First-principles data

NaTlO in #186, (0001) plane strained biaxially by +1% / PET-OMat-S (machine-learned potential) (remark: without LO-TO splitting) / highest optical phonon frequency at Γ 389 cm-1
ZnO in #136, (001) plane strained biaxially by +3% / r2SCAN (remark: without LO-TO splitting) / highest optical phonon frequency at Γ 586 cm-1 [expt.: unstrained ZnO (P63mc): highest zone-centre phonon = 551.7 cm⁻¹ (single crystal, 10 K, inelastic neutron scattering)]